Computed values

In experiments on Cr2O3 (R-3c), the volume is 9.64 Å³/atom (298 K, diffraction). At the DFT (r2SCAN) level, Cr2O3 (space group Pbcn) shows a mean atomic volume of 9.3 Å³/atom. At the r2SCAN+rVV10 level, KSr2Mg2S2F5 (space group I4/mmm) shows a mean atomic volume of 16.1 Å³/atom. At the r2SCAN+D4 level, GeSiSe3 (space group P21/c) shows a mean atomic volume of 25.8 Å³/atom. According to r2SCAN+rVV10, In₂SeS₂ (space group R3̄m) has a mean atomic volume of 23.3 Å³/atom. At the DFT (r2SCAN) level, Be2Ge2AsP3 (space group Pc) shows a mean atomic volume of 18.0 Å³/atom. At the r2SCAN+rVV10 level, GaIn₃Te₄ (space group R3m) shows a mean atomic volume of 34.4 Å³/atom. According to DFT (r2SCAN), Sc₂Ba₃O₅I₂ (space group I4/mmm) has a mean atomic volume of 21.9 Å³/atom. When BaNiO3 (P63mc) is measured, the volume is 13.20 Å³/atom (diffraction). According to r2SCAN+U, BaNiO3 (space group R-3m) has a mean atomic volume of 12.9 Å³/atom. At the DFT (r2SCAN) level, TbNaS₂ (space group R3̄m) shows a mean atomic volume of 22.8 Å³/atom. At the DFT (r2SCAN) level, TaNaTe₂ (space group P6₃/mmc) shows a mean atomic volume of 25.3 Å³/atom. In experiments on Sr2TiO4 (I4/mmm), the volume is 13.58 Å³/atom (diffraction). According to r2SCAN+rVV10, Ruddlesden-Popper distrontium titanate has a mean atomic volume of 13.5 Å³/atom. According to r2SCAN+rVV10, Rb9NaCu2O6 (space group C2/m) has a mean atomic volume of 23.2 Å³/atom.